Simulation summary

HSE06+D3 gives C7H4BrNS (P2_1) (pressurized to 1.5 GPa) an a-axis lattice constant of 3.807 Å, a b of 9.415 Å, a c-axis length of 9.178 Å, a density of 2.174 g/cc, a mean nearest-neighbour distance of 1.254 Å and a minimum distance from Br to its nearest neighbors of 1.887 Å.
r2SCAN gives Co1 Ru1 (R-3m) (pressurized to 9 GPa) an a-axis lattice constant of 2.560 Å, a c-axis length of 12.31 Å, a density of 11.40 g/cc, a mean nearest-neighbour distance of 2.529 Å and an average Ru-site bond length (12 nearest neighbors) of 2.545 Å.
HSE06+D3 predicts that CClN (I4mm) has an a-axis lattice constant of 5.118 Å, a c-axis length of 5.654 Å, a density of 1.378 g/cc and a mean nearest-neighbour distance of 1.306 Å.
r2SCAN+D3(BJ) predicts that thiourea (CH4N2S) phase VI (pressurized to 4 GPa) has an a-axis lattice constant of 6.531 Å, a b of 23.99 Å, a c-axis length of 5.358 Å, a density of 1.807 g/cc, a mean nearest-neighbour distance of 1.139 Å and a minimum distance from S to its nearest neighbors of 1.700 Å.
r2SCAN+D3(BJ) predicts that Cu4 S1 Sb4 Se3 Te4 (Pm) ((001) biaxial strain, ε = -1%) has an a-axis lattice constant of 7.070 Å, a b of 4.091 Å, a c-axis length of 13.90 Å, a density of 6.372 g/cc, a mean nearest-neighbour distance of 2.651 Å and a minimum distance from Te to its nearest neighbors of 2.579 Å.
PBEsol predicts that Co3 Rh2 (Fmmm) has an a-axis lattice constant of 2.652 Å, a b of 4.338 Å, a c-axis length of 21.08 Å, a density of 10.48 g/cc, a mean nearest-neighbour distance of 2.429 Å and a minimum distance from Co to its nearest neighbors of 2.369 Å.
r2SCAN+rVV10 predicts that NbWMoS6 (P3m1) has an a-axis lattice constant of 3.228 Å, a c-axis length of 18.36 Å, a density of 5.660 g/cc and a mean nearest-neighbour distance of 2.428 Å.
HSE06 predicts that Ba2 Ca1 Li4 P4 Sr1 (C2/m) (under uniaxial strain of +0.75% in the [100] direction) has an a-axis lattice constant of 18.08 Å, a b of 4.403 Å, a c-axis length of 7.650 Å, a density of 3.343 g/cc, a mean nearest-neighbour distance of 2.751 Å and a minimum distance from Li to its nearest neighbors of 2.510 Å.
r2SCAN gives Co3 Ge1 Si2 Ti3 (P-6) (under uniaxial strain of +3% in the [0001] direction) an a-axis lattice constant of 5.983 Å, a c-axis length of 3.806 Å, a density of 6.322 g/cc, a mean nearest-neighbour distance of 2.406 Å, a minimum distance from Si to its nearest neighbors of 2.296 Å and a largest Si–ligand distance in the first coordination shell of 2.622 Å.
r2SCAN gives F5 O1 V2 (C2) an a-axis lattice constant of 8.707 Å, a b of 5.149 Å, a c-axis length of 5.314 Å, a density of 3.572 g/cc, a mean nearest-neighbour distance of 1.867 Å and a β (conventional cell) of 123.8 °.
r2SCAN gives Ir1 Ru1 Y1 (Imma) an a-axis lattice constant of 5.161 Å, a b of 5.410 Å, a c-axis length of 7.643 Å, a density of 11.89 g/cc, a mean nearest-neighbour distance of 2.771 Å and a minimum distance from Ru to its nearest neighbors of 2.581 Å.
r2SCAN gives BaMgAu (P4/nmm) an a-axis lattice constant of 4.456 Å, a c-axis length of 9.251 Å, a density of 6.485 g/cc and a mean nearest-neighbour distance of 3.004 Å.
PBEsol gives MnNi5Al4 (P4/mmm) an a-axis lattice constant of 2.857 Å, a c-axis length of 14.39 Å, a density of 6.451 g/cc and a mean nearest-neighbour distance of 2.476 Å.
r2SCAN gives Ni3In (Pm-3m) (spins ferromagnetic) an a-axis lattice constant of 3.702 Å, a density of 9.519 g/cc and a mean nearest-neighbour distance of 2.618 Å. Experimentally, Ni3In (Pm-3m) has a = 3.75 Å (powder).
PBE+U predicts that Co2 La3 O7 (Cmcm) has an a-axis lattice constant of 20.67 Å, a b of 5.627 Å and a c-axis length of 5.398 Å.
r2SCAN gives Mo4 Nb2 W1 (Fmm2) an a-axis lattice constant of 3.190 Å, a b of 4.523 Å, a c-axis length of 31.60 Å, a density of 10.98 g/cc, a mean nearest-neighbour distance of 2.738 Å and a minimum distance from W to its nearest neighbors of 2.721 Å.
r2SCAN predicts that Cl12 Mo1 Rb2 W1 (R-3m) ((0001) biaxial strain, ε = +3%) has an a-axis lattice constant of 9.821 Å, a c-axis length of 17.02 Å, a density of 3.069 g/cc, a mean nearest-neighbour distance of 2.470 Å, a minimum distance from Cl to its nearest neighbors of 2.317 Å and a largest Cl–ligand distance in the first coordination shell of 2.358 Å.
r2SCAN gives C5 Si2 Ti2 W1 (R3m) (pressurized to 2.5 GPa) an a-axis lattice constant of 3.167 Å, a c-axis length of 40.85 Å, a density of 5.558 g/cc, a mean nearest-neighbour distance of 1.936 Å, a minimum distance from Si to its nearest neighbors of 1.872 Å and a largest Si–ligand distance in the first coordination shell of 1.923 Å.
PBEsol predicts that As1 Mn1 Nb1 (P-62m) (remark: not the ground state; doubtful: the cell's symmetry or starting geometry may have kept it from a lower structure) has an a-axis lattice constant of 6.441 Å, a c-axis length of 3.526 Å, a density of 8.761 g/cc and a mean nearest-neighbour distance of 2.487 Å.
PBEsol gives Ca1 Co1 P2 Rh1 (I-4m2) an a-axis lattice constant of 3.894 Å, a c-axis length of 9.549 Å, a density of 6.053 g/cc, a mean nearest-neighbour distance of 2.441 Å, a minimum distance from Ca to its nearest neighbors of 2.985 Å and a largest Ca–ligand distance in the first coordination shell of 3.080 Å.
PBEsol gives Co7 Mo2 Nb4 (R3m) ((0001) biaxial strain, ε = +2.4%) an a-axis lattice constant of 4.881 Å, a c-axis length of 25.09 Å, a density of 9.393 g/cc, a mean nearest-neighbour distance of 2.469 Å, a minimum distance from Nb to its nearest neighbors of 2.519 Å and a largest Nb–ligand distance in the first coordination shell of 3.090 Å.
r2SCAN predicts that Cu1 Sr1 (R-3m) ((0001) biaxial strain, ε = +0.75%) has an a-axis lattice constant of 4.325 Å, a c-axis length of 23.35 Å, a density of 3.982 g/cc, a mean nearest-neighbour distance of 2.846 Å, a minimum distance from Sr to its nearest neighbors of 3.195 Å and a largest Sr–ligand distance in the first coordination shell of 3.201 Å.
PBEsol predicts that C1 Cr1 Fe2 Sn1 (P4/mmm) has an a-axis lattice constant of 3.835 Å, a c-axis length of 3.872 Å, a density of 8.587 g/cc, a mean nearest-neighbour distance of 2.080 Å, a minimum distance from Cr to its nearest neighbors of 1.936 Å and a largest Cr–ligand distance in the first coordination shell of 1.936 Å.
r2SCAN gives Pd1 Sn3 (Cmce) ((100) biaxial strain, ε = +1%) an a-axis lattice constant of 17.18 Å, a b of 6.574 Å, a c-axis length of 6.598 Å, a density of 8.245 g/cc, a mean nearest-neighbour distance of 2.831 Å and a minimum distance from Pd to its nearest neighbors of 2.816 Å. When Pd1 Sn3 (Cmce) is measured, a = 17.147, b = 6.458, c = 6.488 Å (diffraction, on the paper's own axes).
r2SCAN gives HfAuZn4 (P6/mmm) an a-axis lattice constant of 4.307 Å, a c-axis length of 5.878 Å, a density of 11.20 g/cc, a mean nearest-neighbour distance of 2.621 Å, a minimum distance from Zn to its nearest neighbors of 2.487 Å and a largest Zn–ligand distance in the first coordination shell of 2.487 Å.
PBEsol predicts that Al10 Ti1 W1 (P312) ((0001) biaxial strain, ε = +1.5%) has an a-axis lattice constant of 4.976 Å, a c-axis length of 8.881 Å, a density of 4.374 g/cc, a mean nearest-neighbour distance of 2.755 Å, a minimum distance from Ti to its nearest neighbors of 2.786 Å and a largest Ti–ligand distance in the first coordination shell of 2.873 Å.
PBEsol predicts that Ni7 Pt1 (P-6m2) (under uniaxial strain of +1% in the [11-20] direction) has an a-axis lattice constant of 5.002 Å, a c-axis length of 4.084 Å, a density of 11.29 g/cc, a mean nearest-neighbour distance of 2.474 Å, a minimum distance from Pt to its nearest neighbors of 2.500 Å and a largest Pt–ligand distance in the first coordination shell of 2.527 Å.
r2SCAN gives ordered Zr0.25Ti0.75O2 (Cm) an a-axis lattice constant of 12.52 Å, a b of 3.809 Å, a c-axis length of 6.681 Å, a density of 3.958 g/cc, a mean nearest-neighbour distance of 1.883 Å and a β (conventional cell) of 107.1 °.
r2SCAN gives Ta5Mn4Ir (P4/mmm) an a-axis lattice constant of 3.039 Å, a c-axis length of 15.72 Å, a density of 15.06 g/cc, a mean nearest-neighbour distance of 2.641 Å, a minimum distance from Ir to its nearest neighbors of 2.794 Å and a largest Ir–ligand distance in the first coordination shell of 3.275 Å.
HSE06 gives Ba3 Mg2 O14 Si4 Sr1 (Cm) (under uniaxial strain of +1% in the [010] direction) an a-axis lattice constant of 11.47 Å, a b of 11.73 Å, a c-axis length of 5.335 Å, a density of 4.092 g/cc, a mean nearest-neighbour distance of 1.822 Å and a minimum distance from Ba to its nearest neighbors of 2.646 Å.
r2SCAN gives ordered Pt2Al2.5In0.5 (Cm) an a-axis lattice constant of 12.91 Å, a b of 4.249 Å, a c-axis length of 7.392 Å, a density of 10.29 g/cc, a mean nearest-neighbour distance of 2.551 Å and a β (conventional cell) of 124.9 °.
HSE06 gives Mg2 N3 Ta1 (C2/c) (under uniaxial strain of -0.75% in the [010] direction) an a-axis lattice constant of 9.464 Å, a b of 6.107 Å, a c-axis length of 5.684 Å, a density of 6.175 g/cc, a mean nearest-neighbour distance of 2.003 Å and a minimum distance from N to its nearest neighbors of 1.911 Å.